{"compound": "HgSnCO", "space_group": "#160", "method": "DFT-PBE", "bulk modulus K [GPa]": 98}
{"compound": "ordered MoS0.75Te1.25", "space_group": "#6", "system": "neutral molybdenum self-interstitial, 24-atom cell, from the pure elements", "method": "PET-OMat-S (machine-learned potential)", "remark": "doubtful: it includes the strain energy of another functional's geometry", "formation energy E_f [eV]": 3.31}
{"compound": "MgY2C2", "space_group": "#187", "system": "silver atom occupying a magnesium lattice site, 1 in 7", "method": "DFT-r2SCAN", "remark": "doubtful: the average over energy may be far from the value at the Fermi level itself, and can even change the other way", "average DOS within approximately ±0.4 eV of the Fermi level [states/eV per atom]": 0.229}
{"compound": "Sr2TiMnO6", "space_group": "#123", "method": "DFT-r2SCAN", "remark": "not the ground state", "maximum local spin moment [Bohr magnetons]": 2.538}
{"compound": "CdAl2Se4", "space_group": "#227", "experiment": "CdAl2Se4 (I-4): band gap 3.08 eV (13 K, optical energy gap)", "method": "DFT (LDA)", "calculated largest energy gap near the Fermi level [eV]": 1.433, "calculated electronic gap between occupied and empty levels [eV]": 1.433}
{"compound": "NbAs(110)", "space_group": "#109", "system": "7.3 Å film", "method": "DFT-r2SCAN", "remark": "doubtful: it includes the strain energy of another functional's geometry", "E_surf [J m-2]": 1.96}
{"compound": "L10 TiGa", "space_group": "P4/mmm", "method": "DFT-PBEsol", "a-axis lattice constant [Å]": 2.785, "lattice constant c [Å]": 3.922, "density [g/cc]": 6.420, "average nearest-neighbor distance [Å]": 2.779, "minimum distance between any two atoms [Å]": 2.779}
{"compound": "L11 NiCu", "system": "gold atom occupying a copper lattice site, 12.5% Au", "method": "DFT-PBEsol", "a-axis lattice constant [Å]": 2.508, "lattice constant c [Å]": 12.33, "average nearest-neighbor distance at the 12-coordinate dopant site [Å]": 2.538, "relative change in volume per atom [%]": 3.837}
{"compound": "SrCaSbI(110)", "space_group": "#123", "system": "6.6 Å film", "method": "DFT-PBEsol", "CBM depth below vacuum [eV]": 3.13}
{"compound": "Na4Br3F", "space_group": "#221", "method": "PET-MAD-S 1.6 (machine-learned potential)", "θ_D^el [K]": 248.4}
{"compound": "Sr4Au4AsPBi2", "space_group": "Imm2", "system": "neutral Bi vacancy, 24-atom cell", "method": "DFT-PBEsol", "average outward breathing displacement of the defect's nearest neighbours [Å]": -0.994, "largest displacement magnitude among host-lattice atoms [Å]": 1.007}
{"compound": "GeSiCSn", "space_group": "#186", "system": "neutral antisite tin on the silicon sublattice, 32-atom cell, from the pure elements", "method": "DFT-PBEsol", "formation energy E_f [eV]": 1.38}
{"compound": "3R-MoS2", "space_group": "R3m", "system": "sheet, 2 layers", "method": "PBE+D3(BJ)", "cleaving energy [J m-2]": 0.55}
{"compound": "In2AsSb", "space_group": "Pmn21", "method": "rev-vdW-DF2", "remark": "doubtful: it includes the strain energy of another functional's geometry", "formation energy [eV atom⁻¹]": -0.11}
{"compound": "Co2C", "space_group": "Pnnm", "experiment": "a = 4.371, b = 4.447, c = 2.897 Å (diffraction, on the paper's own axes), density 7.76 g/cm³", "method": "DFT (LDA)", "a-axis lattice constant [Å]": 4.255, "b [Å]": 4.287, "lattice constant c [Å]": 2.828, "density [g/cc]": 8.361, "average nearest-neighbor distance [Å]": 1.865, "minimum distance between any two atoms [Å]": 1.865}
{"compound": "Ga3AlN3P(010)", "space_group": "#8", "system": "6.7 Å film", "method": "DFT-HSE06", "calculated lowest direct band-gap energy E_dir [eV]": 2.675}
{"compound": "CsRbPdCl6", "space_group": "#216", "method": "DFT-PBEsol", "static k value": 6.5}
{"compound": "GdVO4", "space_group": "I41/amd", "system": "(110) surface, 5.1 Å film", "method": "CHGNet 0.3.0 (machine-learned potential)", "E_surf [J m-2]": 0.54}
{"compound": "tetragonal Sr2NiWO6", "system": "vanadium atom occupying a tungsten lattice site, 1 in 4", "method": "DFT-PBEsol", "total spin magnetic moment of the cell [Bohr magnetons]": 7, "maximum local spin moment [Bohr magnetons]": 1.399}
{"compound": "monoclinic Ga2Se3(010)", "system": "5.8 Å film", "method": "DFT-PBEsol", "E_surf [J m-2]": 0.40}
{"compound": "ScInGaAlS6", "space_group": "#8", "method": "DFT (LDA)", "remark": "doubtful: it includes the strain energy of another functional's geometry", "formation energy [eV atom⁻¹]": -1.12}
{"compound": "ordered In0.25Ga0.75Te0.25Se0.75", "space_group": "#156", "system": "phosphorus atom occupying a tellurium lattice site, under -0.75% of biaxial strain in the (0001) plane (on the ordered crystal's own axes), 1 in 4", "method": "PBE0", "calculated largest energy gap near the Fermi level [eV]": 0.968, "calculated electronic gap between occupied and empty levels [eV]": 0.000}
{"compound": "IrCu(11-20)", "space_group": "#187", "system": "6.6 Å film", "method": "PET-OMAD-S (machine-learned potential)", "E_surf [J m-2]": 2.51}
{"compound": "ordered Zr0.25Ti0.75Re2", "space_group": "#156", "method": "PET-OMat-S (machine-learned potential)", "average volume per atom [Å^3/atom]": 16.7}
{"compound": "HfZrO4", "space_group": "P-4m2", "system": "neutral O vacancy (next to 2 Zr), under +2.4% of biaxial strain in the (001) plane, 24-atom cell, from the pure elements", "method": "DFT-PBE", "formation energy E_f [eV]": 5.92}
{"compound": "Ge2Si5C", "space_group": "#82", "system": "magnesium atom occupying a silicon lattice site (next to 4 Si), 1 in 20", "method": "vdW-DF-cx", "remark": "doubtful: it includes the strain energy of another functional's geometry", "energy of substitution [eV]": 2.36}
{"compound": "CdI2-type HfS2", "system": "ultrathin sheet, 3 layers", "experiment": "bulk HfS2 (P-3m1): band gap 1.96 eV (indirect)", "method": "HSE06@PBE", "calculated bandgap [eV]": 2.00}
{"compound": "TiSSe", "space_group": "P3m1", "system": "sheet, 3 layers", "method": "DFT-PBEsol", "remark": "doubtful", "work function Φ [eV]": 5.60}
{"compound": "Re3N(11-20)", "space_group": "#187", "system": "5.6 Å film", "method": "DFT-r2SCAN", "work function Φ [eV]": 4.64}
{"compound": "TiMo2TaS8", "space_group": "#25", "method": "GFN1-xTB (tight binding)", "average DOS within approximately ±0.4 eV of the Fermi level [states/eV per atom]": 0.702}
{"compound": "AgAlSSe", "space_group": "#9", "method": "DFT-PBE", "minimum distance between any two atoms [Å]": 2.285}
{"compound": "SnGeCr2Te6", "system": "sheet", "method": "DFT-PBE", "harmonic mean of the directional hole effective masses [mₑ]": 0.187, "maximum local spin moment [Bohr magnetons]": 2.860}